Computed values

CrTiMoO6 in P2_1/c
functional: r2SCAN+U
density ρ: 5.15 g/cm3
energy relative to the most stable decomposition products: 38 meV per atom

Ti2FeIr in P4/mmm
functional: r²SCAN
rigidity modulus: 96 GPa
Young's modulus E: 247 GPa

NaAl2Sb2O6F in R32
functional: r²SCAN
net spin moment: 0.0 μ_B/atom

ZrWO5 in P21/c
functional: r2SCAN+rVV10
net spin moment: 0.0 μ_B/atom

AgAlTi2O6 in P-3m1
functional: r²SCAN
E_f: -2.6 eV/atom

CoInIrS4 in P4_122
functional: r2SCAN+rVV10
highest magnetic moment on any atom: 2.42 Bohr magnetons
magnetic polarization J: 0.00 T
lowest energy among non-FM spin configurations, referenced to FM: -19 meV per magnetic atom

ScCo in Pm-3m
functional: r²SCAN
E_f: -0.3 eV/atom

BaAu2(AsO4)2 in P-1, (011) slab
functional: r²SCAN
IP: 7.5 eV

Co3Ga2 in R-3m
functional: r2SCAN+rVV10
remark: the magnetic order is undecided
net spin moment: 0.7 μ_B/atom

Mg4InPSe4 in Pmc21
functional: r2SCAN+rVV10
E_f: -1.2 eV/atom

Co21Ga2B6 in Fm-3m
functional: r²SCAN
volume per atom: 10 Å³/atom

CaCdVO3Te in P1
functional: r²SCAN
computed Eg (direct): 0.74 eV

V2FeIr in Cmcm
functional: r²SCAN
E_f: -0.3 eV/atom

YNi2F7 in Pnma
functional: r2SCAN+U
volume per atom: 12 Å³/atom

RuSnSi2As5 in Pbca
functional: r2SCAN+rVV10
volume per atom: 21 Å³/atom

β-strontium bromide
functional: diffusion Monte Carlo on cohesion (with LDA's fixed nodes)
cohesive energy E_coh from diffusion quantum Monte Carlo: 3.99 eV/atom
measured: SrBr2 (P4/n): cohesive energy 264.7 kcal/mol

Li2CuO2 (lithium cuprate) in Immm
functional: r2SCAN+U+rVV10
highest magnetic moment on any atom: 0.66 Bohr magnetons
magnetic polarization J: 0.00 T
lowest energy among non-FM spin configurations, referenced to FM: -3 meV per magnetic atom
measured: ordered moment 0.963 μB (orthorhombic Immm, single crystal, for Cu, 2 K, single-crystal neutron diffraction), saturation moment per atom 0.198 μB (single crystal, in a saturating field, 1.45 K, pulsed-field magnetization to 60 T)

LiV3O4 in P4_122
functional: r2SCAN+U
density ρ: 4.95 g/cm3

Rb4CaCr3Cl12 in R-3
functional: r2SCAN+rVV10
E_f: -2.0 eV/atom

CuMoS2 in P2/c
functional: r2SCAN+rVV10
E_f: -0.5 eV/atom

DyNiPtO4 in P1
functional: r2SCAN+U
volume per atom: 12 Å³/atom

Mo2AlGe3 in P1
functional: PBEsol+DMFT at 600 K with a fixed double counting, paramagnetic
DMFT gap in the paramagnetic phase: 0.0 eV
DMFT quasiparticle mass enhancement m*/mb: 1.14
γ_DMFT per f.u.: 5.9 mJ/(mol K²)
highest DMFT-calculated instantaneous local moment along the quantization axis: 1.75 Bohr magnetons
DMFT long-time local moment along one axis in the paramagnetic state, maximum over sites: 0.15 Bohr magnetons

Ag2CuPO4 in P2_1/c
functional: r2SCAN+rVV10
volume per atom: 12 Å³/atom

Mg2FeRuO6 in R3
functional: r2SCAN+U
computed band-gap energy: 1.2 eV